Simulation summary

CdGa4As4S (R3m) was studied in r²SCAN, where its r2SCAN gap without the coupling equals 0.87 eV.
Sr2AcSbO6 (P21/c, #14) was studied in r²SCAN, where its r2SCAN gap without the coupling equals 4.06 eV.
Within r²SCAN, SrCF (C2/m) is found to have a r2SCAN gap without the coupling of 3.97 eV.
Within r²SCAN, BaCaS2 (P63/mmc, #194) is found to have a r2SCAN gap without the coupling of 2.41 eV.
Ca3Al3SbSi2O14 (P321, #150) was studied in r²SCAN, where its r2SCAN gap without the coupling equals 4.89 eV.
C24H20N6O2 (P-1) was studied in r²SCAN, where its r2SCAN gap without the coupling equals 1.89 eV.
LaCoSeO6 (P312) was studied in r²SCAN, where its r2SCAN gap without the coupling equals 2.25 eV.
C13H8N4O (P-1, #2) was studied in r²SCAN, where its r2SCAN gap without the coupling equals 3.39 eV.
Within r²SCAN, α-AgGaO2 (R-3m) is found to have a r2SCAN gap without the coupling of 1.10 eV. When it is measured, the band gap is 2.5 eV (3-layer polytype, powder, diffuse reflectance).
Within r²SCAN, Bi4Ti3O12 (I4/mmm) is found to have a r2SCAN gap without the coupling of 1.98 eV. In experiments on Bi4Ti3O12 (phase not stated), the band gap is 3.1 eV.
Within r²SCAN, NaSrBiCl6 (P-31c) is found to have a r2SCAN gap without the coupling of 4.60 eV.
CsKNaCl3 (P21/m) was studied in r²SCAN, where its r2SCAN gap without the coupling equals 5.39 eV.
Within r²SCAN, Mg2C3 (Pnnm) is found to have a r2SCAN gap without the coupling of 1.98 eV.
AgAuAl2Te4 (I-42m, #121) was studied in r²SCAN, where its r2SCAN gap without the coupling equals 0.81 eV.
Ba2ScAlS5 (Cmc21, #36) was studied in r²SCAN, where its r2SCAN gap without the coupling equals 2.28 eV.
Within r²SCAN, RbCaAlS3 (Cmcm, #63) is found to have a r2SCAN gap without the coupling of 3.09 eV.
Ag2Si2O5 (Pbcn) was studied in r²SCAN, where its r2SCAN gap without the coupling equals 1.67 eV.
Within r²SCAN, Rb2CdP2O7 (P21/c) is found to have a r2SCAN gap without the coupling of 4.22 eV.
Within r²SCAN, TiS2 (titanium(IV) sulfide) (P63/mmc, #194) is found to have a r2SCAN gap without the coupling of 0.12 eV. As measured, TiS2 (C6, P-3m1) has an optical gap of 0.7 eV (298 K, Ti1+xS2, x near 0).
Within r²SCAN, Rb3TaPo2S2 (Fmm2) is found to have a r2SCAN gap without the coupling of 1.81 eV.
Within r²SCAN, SrAu2(SO4)4 (Fddd, #70) is found to have a r2SCAN gap without the coupling of 2.21 eV.
RbMg2Zn2P3 (R-3m) was studied in r²SCAN, where its r2SCAN gap without the coupling equals 0.56 eV.
Within r²SCAN, CsMg3ZnP3 (Pmm2) is found to have a r2SCAN gap without the coupling of 1.67 eV.
Within r²SCAN, Li3CuZr2S6 (C2/m, #12) is found to have a r2SCAN gap without the coupling of 0.64 eV.